DFT results

At the r²SCAN+D3(BJ) level, Nb2ZrSeTe5 (space group P3m1) shows a heat of formation of -0.72 eV/atom. According to DD-RSH-CAM, Ba$_{3}$Sr$_{2}$CaO$_{6}$ (space group C2) has a theoretical direct band gap of 5.238 eV. According to r²SCAN+D3(BJ), Sb3Se4 (space group R-3m) (-2.4% uniaxial strain along [11-20]) has a c-axis length of 37.44 Å, a D$_{calc}$ of 5.910 g cm⁻³, a mean NN distance of 2.782 Å, a minimum first-shell distance around Sb of 2.710 Å, a maximum first-shell bond length around antimony of 3.138 Å and a mean ε$_{trans}$ of 1.957 %. At the LDA level, InTe (space group C2/m) shows a theoretical band gap E$_{g}$ of 0.49 eV. In experiments on InTe (I4/mcm), the band gap is 0.22 eV (polycrystal, optical absorption). At the r2SCAN level, Ti2TaNbCo4Al4 (space group Cm) (+3% biaxial strain in the (001) plane) shows a maximum first-shell bond length around tantalum of 3.019 Å and an ε$_{⊥}$ (normal to the (001) plane) of -2.893 %. At the HISS level, FeCo$_{6}$Ge (space group P$\bar{6}$m2) shows a theoretical band gap E$_{g}$ of 0.00 eV. At the r2SCAN level, B2 VRu (at 12 GPa) shows an atomic volume of 12.8 Å³/atom. In the lab, VRu (Pm-3m) at ambient pressure shows a volume of 13.50 Å³/atom (diffraction). At the PET-MAD-S 1.6+D3(BJ) (machine-learned potential) level, In$_{3}$GaSe$_{4}$ (space group R3m) (+2% biaxial strain in the (0001) plane, other dimensions held) shows a ΔE vs. the undeformed cell of 6.390 meV atom⁻¹ and an avg. in-plane stress (+ = tension) of 1.768 GPa. At the TM level, FeB-type MnB (space group Pnma) shows a DOS within ~0.2 eV of E$_{F}$ of 0.464 states/eV per atom, an electron spin polarization in an energy window around E$_{F}$ of 31.72 % and a largest single-site spin moment (m$_{max}$) of 1.939 μB. At the HSE06 level, ZrTaW$_{2}$C$_{4}$ (space group C2/m) (at 4.5 GPa) shows a DOS within ~0.2 eV of E$_{F}$ of 0.164 states/eV per atom. According to WC, GeIn4STe6 (space group P-3m1) has a DOS within ~0.4 eV of E$_{F}$ of 0.353 states/eV per atom. At the r2SCAN level, Cs$_{2}$MnF$_{4}$ (space group I4/mmm) shows a heat of formation of -2.98 eV/atom. According to r2SCAN, Co3Ni (space group R-3m) (+3% biaxial strain in the (0001) plane) has a DOS within ~0.2 eV of E$_{F}$ of 0.928 states/eV per atom, an average v$_{F}$ of 3.348 10⁵ m/s, an electron spin polarization in an energy window around E$_{F}$ of -72.00 % and a largest single-site spin moment (m$_{max}$) of 1.907 μB. At the HSE06+D3(BJ) level, α-tetrathiafulvalene (C$_{6}$H$_{4}$S$_{4}$) (space group P2$_{1}$/c) (+1% biaxial strain in the (001) plane) shows an atomic volume of 13.6 Å³/atom. In the lab, unstrained C6H4S4 (P21/c) shows a volume of 14.38 Å³/atom (290 K, diffraction). According to PBEsol+DMFT, Fe$_{3}$GaC$_{2}$ (space group P6$_{3}$/mmc) has a largest long-lived d-shell local moment in the paramagnetic state of 1.081 μB, a max. d-shell μ$_{inst}$ of 1.961 μB and a quasiparticle mass enhancement factor m*/m$_{b}$ of 2.111. According to HSE06, Ta$_{4}$VMn$_{5}$ (space group P4/mmm) has an atomic volume of 13.6 Å³/atom.